HSE06 run on AlAs4In3 (space group R3m), under uniaxial strain of +2.4% in the [11-20] direction finished: volume = 27.3 Å³ per atom
PBEsol run on Ge3Pb2Si3 (space group Pm) finished: volume = 25.3 Å³ per atom
rVV10 run on CS2 (space group R-3c) finished: volume = 25.2 Å³ per atom
PBEsol run on Ba2AuO2I (space group R-3m) finished: volume = 27.8 Å³ per atom
mBEEF run on IrAgCu2Al4 (space group Cmm2) finished: volume = 13.7 Å³ per atom
GFN1-xTB (tight binding) run on MoSSe (space group Cm), under biaxial strain of +2.25% in the (100) plane (remark: doubtful: it relaxed to a cell whose proportions differ from the given one's by over 8%) finished: volume = 19.6 Å³ per atom
rigid-ion Morse (force field) run on Ca2ZrTiO6 (space group C2/m) finished: volume = 12.2 Å³ per atom
r²SCAN+rVV10 run on K2HgSnSe4 (space group I-42m), +1.5% biaxial strain in the (001) plane finished: volume = 28.9 Å³ per atom [experiment: unstrained K2HgSnSe4 (I-42m): volume = 28.27 Å³/atom (diffraction)]
LDA run on Rb3Li2I5 (space group Immm) finished: volume = 34.9 Å³ per atom
vdW-DF run on CdSe5Sn4 (space group I4/m) finished: volume = 29.8 Å³ per atom
Stillinger-Weber (force field) run on CdSe2Zn (space group R3m) finished: volume = 25.1 Å³ per atom
HSE06 run on NiAs-type AlAs, under biaxial strain of +1.2% in the (0001) plane finished: volume = 18.3 Å³ per atom [experiment: unstrained AlAs (F-43m): volume = 22.67 Å³/atom (diffraction)]